SrO2 (I4/mmm): calculated and measured properties

### Lattice constant a
| source | value | notes |
|---|---|---|
| r2SCAN+D3 | 3.526 Å | calculated |
| DFT-PBEsol | 3.516 Å | calculated |
| DFT-r2SCAN | 3.538 Å | calculated |
| DFT-PBE | 3.566 Å | calculated |
| optB86b-vdW | 3.533 Å | calculated |
| revPBE+D3 | 3.548 Å | calculated |
| DFT (LDA) | 3.475 Å | calculated |
| DFT-HSE06 | 3.538 Å | calculated |
| vdW-DF-cx | 3.521 Å | calculated |
| PBE0 | 3.537 Å | calculated |
| r2SCAN+rVV10 | 3.524 Å | calculated |
| RPBE | 3.593 Å | calculated |
| LAK | 3.573 Å | calculated |
| AM05 | 3.528 Å | calculated |
| measured | 3.54 Å | C11, CaC2 type |
| measured | 3.568 Å | tetragonal |

### Highest zone-center phonon (calculated without LO-TO splitting)
| source | value | notes |
|---|---|---|
| r2SCAN0 | 1001 cm⁻¹ | calculated |
| PBE+D3(BJ) | 902.9 cm⁻¹ | calculated |
| PET-OMAD-S (machine-learned potential) | 912.6 cm⁻¹ | calculated |
| DFT-r2SCAN | 928 cm⁻¹ | calculated |
| DFT-PBEsol | 936.4 cm⁻¹ | calculated |
| PBE0 | 978 cm⁻¹ | calculated |
| DFT-PBE | 888.9 cm⁻¹ | calculated |
| MACE-MPA-0 (machine-learned potential) | 876.3 cm⁻¹ | calculated |
| r2SCANh | 958 cm⁻¹ | calculated |
| r2SCAN+rVV10 | 935.3 cm⁻¹ | calculated |
| measured | 865 cm⁻¹ | powder, Raman |

### Lattice constant c
| source | value | notes |
|---|---|---|
| PBE+D3 | 6.707 Å | calculated |
| DFT (LDA) | 6.463 Å | calculated |
| revPBE | 7.044 Å | calculated |
| HSEsol | 6.558 Å | calculated |
| r2SCAN0 | 6.608 Å | calculated |
| DFT-PBEsol | 6.616 Å | calculated |
| AM05 | 6.679 Å | calculated |
| PBE0 | 6.688 Å | calculated |
| r2SCANh | 6.649 Å | calculated |
| DFT-PBE | 6.819 Å | calculated |
| optB86b-vdW | 6.695 Å | calculated |
| HSE06+D3 | 6.581 Å | calculated |
| DFT-HSE06 | 6.701 Å | calculated |
| DFT-r2SCAN | 6.674 Å | calculated |
| measured | 6.59 Å | CaC2 type |

### Volume
| source | value | notes |
|---|---|---|
| DFT-r2SCAN | 13.92 Å³/atom | calculated |
| DFT-PBEsol | 13.63 Å³/atom | calculated |
| optB88-vdW | 14.07 Å³/atom | calculated |
| PET-OMat-S (machine-learned potential) | 14.52 Å³/atom | calculated |
| SevenNet-l3i5+D3(BJ) (machine-learned potential) | 14.01 Å³/atom | calculated |
| BEEF-vdW | 14.79 Å³/atom | calculated |
| DFT-HSE06 | 13.98 Å³/atom | calculated |
| WC | 13.8 Å³/atom | calculated |
| PET-MAD (a learned potential that was trained on r2SCAN), at its own relaxed structure and not DFT's | 13.97 Å³/atom | calculated |
| DFT (LDA) | 13.08 Å³/atom | calculated |
| HSEsol | 13.4 Å³/atom | calculated |
| PBE+D3 | 14.01 Å³/atom | calculated |
| DFT-PBE | 14.43 Å³/atom | calculated |
| r2SCAN+U | 13.92 Å³/atom | calculated |
| measured | 13.76 Å³/atom | diffraction |

### Density
| source | value | notes |
|---|---|---|
| r2SCAN+U | 4.76 g/cm³ | calculated |
| MS2 | 4.74 g/cm³ | calculated |
| r2SCANh | 4.79 g/cm³ | calculated |
| DFT-PBE | 4.572 g/cm³ | calculated |
| HSEsol | 4.94 g/cm³ | calculated |
| r2SCAN0 | 4.84 g/cm³ | calculated |
| rev-vdW-DF2 | 4.74 g/cm³ | calculated |
| PBE0 | 4.75 g/cm³ | calculated |
| r2SCAN+rVV10 | 4.83 g/cm³ | calculated |
| DFT-PBEsol | 4.825 g/cm³ | calculated |
| DFT-HSE06 | 4.73 g/cm³ | calculated |
| DFT-r2SCAN | 4.76 g/cm³ | calculated |
| r2SCAN+U+rVV10 | 4.83 g/cm³ | calculated |
| measured | 4.78 g/cm³ | - |
| measured | 4.7 g/cm³ | tetragonal |
| measured | 4.71 g/cm³ | tetragonal, X-ray density |

### Formation energy
| source | value | notes |
|---|---|---|
| DFT-PBEsol | -1.983 eV/atom | calculated |
| r2SCANh | -2.077 eV/atom | calculated |
| revTPSS | -1.947 eV/atom | calculated |
| DFT-PBE | -1.874 eV/atom | calculated |
| DFT (LDA) | -2.256 eV/atom | calculated |
| PBE0 | -1.924 eV/atom | calculated |
| DFT-r2SCAN | -2.088 eV/atom | calculated |
| HSE06+D3 | -2.053 eV/atom | calculated |
| SCAN | -2.106 eV/atom | calculated |
| vdW-DF-cx | -2.06 eV/atom | calculated |
| r2SCAN+U+rVV10 | -2.199 eV/atom | calculated |
| r2SCAN+D3 | -2.149 eV/atom | calculated |
| RPBE | -1.701 eV/atom | calculated |
| r2SCAN+rVV10 | -2.164 eV/atom | calculated |
| measured | -633.4 kJ/mol, or -2.188 eV/atom | formation enthalpy, 298 K |
| measured | -641.42 kJ/mol, or -2.216 eV/atom | formation enthalpy, 298 K |
| measured | -151.71 kcal/mol, or -2.1929 eV/atom | formation enthalpy |